Computed values

- Mn2IrN (P-6m2): r2SCAN+rVV10 (remark: doubtful: it includes the strain energy of another functional's geometry) formation energy per atom -0.18 eV atom⁻¹
- Hf2PtNiSi2 (R3m): DFT-PBEsol bulk modulus B 169 GPa
- MoPtSi (Cmmm): DFT-PBEsol D(E) averaged from about 0.2 eV below to about 0.2 eV above E$_F$ 0.592 states/eV per atom
- tetragonal Cl$_2$Fe$_2$O$_4$Pb$_3$ (I4/mmm, #139): PET-OMat-S (machine-learned potential) volume 17.9 Å3/atom
- triclinic C$_2$H$_7$N$_3$O$_2$ (P$\bar{1}$, #2), at p = 2 GPa: r2SCAN+D4 volume 7.2 Å3/atom [lab value: C2H7N3O2 (P-1) at ambient pressure: volume = 7.98 Å³/atom (293 K, diffraction)]
- monoclinic Ag$_6$AsPSe$_8$ (Pm, #6): DFT (LDA) (remark: doubtful: it includes the strain energy of another functional's geometry) formation energy per atom 0.05 eV atom⁻¹
- Pb5SnS3Te3 (P3m1): DFT-HSE06 volume 29.9 Å3/atom
- tetragonal GaGe$_2$Ni$_9$ (I4/mmm, #139), 67% unlike-species pairs, I4/mmm ordering: SevenNet-l3i5 (machine-learned potential) bulk modulus B 189 GPa
- rhombohedral As$_3$In$_4$S$_4$SbSn$_4$ (R3m, #160): DFT-r2SCAN unit-cell parameter a 9.388 Å, lattice constant c 17.79 Å, ρ$_{calc}$ 5.168 g/cm^3, mean nearest-neighbour distance 2.660 Å
- NbIr3Ga2 (P4/mmm), at 5 GPa: DFT-HSE06 volume 14.1 Å3/atom
- tetragonal BaBi$_2$Zn$_2$ (I4/mmm, #139), +1.5% axial strain in the [110] direction: DFT-HSE06 D(E) averaged from about 0.2 eV below to about 0.2 eV above E$_F$ 0.212 states/eV per atom
- monoclinic CaCu$_2$SSe$_3$Si (Cm, #8): DFT-r2SCAN computed lowest direct band-gap energy E$_{dir}$ 1.845 eV
- rhombohedral As$_3$BGa$_4$N$_2$ (R3m, #160): PET-OMAD-S (machine-learned potential) volume 16.7 Å3/atom
- tetragonal Hf$_4$MoPb$_2$W (P4/mmm, #123): LAK D(E) averaged from about 0.2 eV below to about 0.2 eV above E$_F$ 0.413 states/eV per atom
- monoclinic Ge$_4$Se$_3$Te (Pm, #6): DFT (LDA) (remark: doubtful: it includes the strain energy of another functional's geometry) formation energy per atom -0.14 eV atom⁻¹
- hexagonal bismuth monotelluride (BiTe) (P6$_3$/mmc, #194): DFT-PBEsol volume 31.5 Å3/atom [lab value: BiTe (P-3m1): volume = 33.89 Å³/atom (diffraction)]